Calculated properties

QSGW gives TiS2 (R-3m) a least direct gap by QSGW of 1.05 eV. r2SCAN predicts that Li2W2O7 (P-1) has a calculated least direct gap of 4.12 eV. In the lab, it shows a band gap of 4.03 eV (powder, UV-Vis diffuse reflectance). r2SCANh gives CdSb-type zinc monoantimonide a net moment of 0.00 μB per atom. r2SCAN gives the (10-10) surface of Zr2VRe3 (P63/mmc) a surface energy of 2.95 J/m². r2SCAN predicts that the (031) surface of Fe2NiB (Pnma) has a surface energy of 2.49 J/m². r2SCAN predicts that Y17Zr6WO36 (P1) (remark: the magnetic order is undecided) has a largest atomic moment of 0.40 μB, a magnetisation of 0.01 T and a lead of parallel spins over the best other order of 0.0 meV per magnetic atom. r2SCAN+rVV10 predicts that BiGdSe3 (R3m) (remark: the magnetic order is undecided) has a largest atomic moment of 6.98 μB, a magnetisation of 0.56 T and a lead of parallel spins over the best other order of -2 meV per magnetic atom. r2SCAN+rVV10 gives Mg3NZr3 (Fd-3m) a volume of 18.5 Å³ per atom. G0W0 from r2SCAN gives BaO6Pb2Sr (Pmc2_1) a calculated band gap by G0W0 of 1.31 eV. r2SCAN predicts that barium metatantalate (BaTa2O6) (Pbam) has a density of 7.93 g/cm³, an energy above competing phases of -47 meV/atom and a cohesive energy of 7.17 eV/atom. As measured, BaTa2O6 (hexagonal, P6/mmm) has a density of 7.65 g/cm³ (experimental density). HSE06 (on a learned potential's structures, which DFT didn't relax again where its forces were small, with any size correction from that potential's own relaxations, and in HSE06's lattice) predicts that Gd3YO6 (Ia-3) (ion: Cu, by: interstitial, directions: 1) (remark: here with no correction for the supercell's size) has a migration barrier for interstitial Cu along the easiest path, by HSE06 of 0.982 eV. r2SCAN gives Sc2V4O9 (P-3c1) a density of 4.58 g/cm³, an energy above competing phases of 42 meV/atom and a cohesive energy of 6.50 eV/atom.